| Compound | Symmetry | Case | Theory | Result | observed |
|---|---|---|---|---|---|
| cubic Nb3InN4 | Pm-3m | - | GGA-PBEsol | density 8.447 g/cm³; mean distance to the nearest neighbour 2.227 Å; lattice constant a 4.454 Å; mean distance from the Nb site to its 6 nearest neighbours 2.227 Å | - |
| rhombohedral Ag2Nb2O3Se3 | R3 | pressurized to 16 GPa | GGA-PBE | density 7.397 g/cm³; mean distance to the nearest neighbour 2.197 Å; shortest distance from Nb to its first shell of neighbours 1.920 Å; longest distance from Nb to its first shell of neighbours 1.921 Å; change in volume -15.72 % | - |
| tetragonal LaAuGa3 | I-4m2 | - | DFT-LDA | density 9.412 g/cm³; mean distance to the nearest neighbour 2.650 Å; lattice constant a 4.262 Å; lattice constant c 10.59 Å; mean distance from the Au site to its 4 nearest neighbours 2.566 Å | - |
| orthorhombic B3As2Sb | Imm2 | - | GGA-PBE | density 5.478 g/cm³; mean distance to the nearest neighbour 2.112 Å; lattice constant a 3.513 Å; lattice constant b 10.54 Å; lattice constant c 4.977 Å; mean distance from the As site to its 4 nearest neighbours 2.103 Å | - |
| trigonal ordered In0.75Ga0.25N | P3m1 | - | r2SCAN meta-GGA | density 6.715 g/cm³; mean distance to the nearest neighbour 2.074 Å; lattice constant a 3.455 Å; lattice constant c 11.25 Å; mean distance from the Ga site to its 4 nearest neighbours 2.035 Å | - |
| NaCl-type ScS | - | - | GGA-PBE | density 3.592 g/cm³; mean distance to the nearest neighbour 2.611 Å; lattice constant a 5.222 Å; mean distance from the Sc site to its 6 nearest neighbours 2.611 Å | density 3.66 g/cm³ (NaCl type, 298 K), a = 5.192 Å (Guinier powder X-ray diffraction) |
| Mg3CuO4 | P2/m | - | GGA-PBE | density 4.324 g/cm³; mean distance to the nearest neighbour 2.105 Å; lattice constant a 5.192 Å; lattice constant b 3.020 Å; lattice constant c 9.990 Å; β of the conventional cell 100.6 ° | - |
| orthorhombic NbMoCSi | Pmm2 | - | GGA-PBEsol | density 7.142 g/cm³; mean distance to the nearest neighbour 2.292 Å; lattice constant a 2.836 Å; lattice constant b 2.856 Å; lattice constant c 6.572 Å; mean distance from the Mo site to its 4 nearest neighbours 2.167 Å | - |
| hexagonal Tl3Mg | P63/mmc | - | DFT-LDA | density 10.50 g/cm³; mean distance to the nearest neighbour 3.265 Å; lattice constant a 6.603 Å; lattice constant c 5.339 Å; mean distance from the Mg site to its 12 nearest neighbours 3.285 Å | - |
| monoclinic ordered ZnSi0.5Ge0.5As2 | Pc | - | r2SCAN meta-GGA | density 5.005 g/cm³; mean distance to the nearest neighbour 2.389 Å; lattice constant a 6.517 Å; lattice constant b 6.807 Å; lattice constant c 10.27 Å; β of the conventional cell 129.3 ° | - |
| rhombohedral ordered YAl0.5In0.5N2 | R3m | - | GGA-PBEsol | density 6.296 g/cm³; mean distance to the nearest neighbour 2.282 Å; lattice constant a 3.289 Å; lattice constant c 31.72 Å; mean distance from the Al site to its 6 nearest neighbours 2.191 Å | - |
| hexagonal MoSSe | P63mc | - | PBE+D3(BJ) | density 6.234 g/cm³; mean distance to the nearest neighbour 2.443 Å; lattice constant a 3.210 Å; lattice constant c 12.36 Å; mean distance from the Mo site to its 6 nearest neighbours 2.463 Å | - |
| trigonal CuAu2In3 | P3m1 | - | GGA-PBEsol | density 10.92 g/cm³; mean distance to the nearest neighbour 2.721 Å; lattice constant a 3.417 Å; lattice constant c 12.06 Å; mean distance from the Cu site to its 6 nearest neighbours 2.628 Å | - |
| trigonal LaYO3 | P3m1 | - | r2SCAN meta-GGA | density 6.119 g/cm³; mean distance to the nearest neighbour 2.346 Å; lattice constant a 3.798 Å; lattice constant c 17.97 Å; mean distance from the Y site to its 4 nearest neighbours 2.260 Å | - |
| trigonal Hg6S5Te | P3m1 | - | GGA-PBEsol | density 7.664 g/cm³; mean distance to the nearest neighbour 2.571 Å; lattice constant a 4.232 Å; lattice constant c 20.84 Å; mean distance from the Hg site to its 4 nearest neighbours 2.600 Å | - |
| K2TaNbO6 | P-31c | - | GGA-PBE | density 4.699 g/cm³; mean distance to the nearest neighbour 2.138 Å; lattice constant a 5.480 Å; lattice constant c 12.18 Å; mean distance from the K site to its 4 nearest neighbours 2.736 Å | - |
| CsCl-type RuAl | - | uniaxially strained by +2.4% along [001] | GGA-PBE | density 7.779 g/cm³; mean distance to the nearest neighbour 2.609 Å; shortest distance from Ru to its first shell of neighbours 2.609 Å; longest distance from Ru to its first shell of neighbours 2.609 Å; mean transverse strain -0.732 % | unstrained RuAl (B2, Pm-3m): density 7.95 g/cm³ |
| rock-salt HgTe | - | pressurized to 0.5 GPa | r2SCAN meta-GGA | density 9.715 g/cm³; mean distance to the nearest neighbour 3.038 Å; shortest distance from Hg to another atom 3.038 Å | HgTe (cubic, F-43m) at ambient pressure: density 8120 kg/m³ |
| TaNbC | P3m1 | P3m1 order with 30% unlike pairs | GGA-PBE | density 11.27 g/cm³; mean distance to the nearest neighbour 2.195 Å; lattice constant a 3.127 Å; lattice constant c 24.88 Å | - |
| tetragonal Sr2HfPbO6 | P4/mmm | - | GGA-PBEsol | density 7.592 g/cm³; mean distance to the nearest neighbour 2.227 Å; lattice constant a 5.872 Å; lattice constant c 4.167 Å; mean distance from the Pb site to its 6 nearest neighbours 2.109 Å | - |
| orthorhombic Pb3C2Ge | Imm2 | - | GGA-PBEsol | density 8.931 g/cm³; mean distance to the nearest neighbour 2.375 Å; lattice constant a 3.861 Å; lattice constant b 11.99 Å; lattice constant c 5.770 Å; mean distance from the Pb site to its first shell of neighbours 2.326 Å | - |
| B2 AuZn | - | +1% biaxial strain parallel to (001) | GGA-PBE | density 13.44 g/cm³; mean distance to the nearest neighbour 2.762 Å; shortest distance from Zn to its first shell of neighbours 2.762 Å; longest distance from Zn to its first shell of neighbours 2.762 Å; strain normal to the (001) plane -2.027 % | - |
| trigonal ZrSiC2 | P3m1 | - | GGA-PBE | density 4.421 g/cm³; mean distance to the nearest neighbour 1.999 Å; lattice constant a 3.326 Å; lattice constant c 11.24 Å; mean distance from the Zr site to its 4 nearest neighbours 2.150 Å | - |
| Be4CuAl | F-43m | -3% biaxial strain in the (110) plane | GGA-PBE | density 3.825 g/cm³; mean distance to the nearest neighbour 2.229 Å; shortest distance from Cu to its first shell of neighbours 2.458 Å; longest distance from Cu to its first shell of neighbours 2.653 Å; strain normal to the (110) plane 1.252 % | - |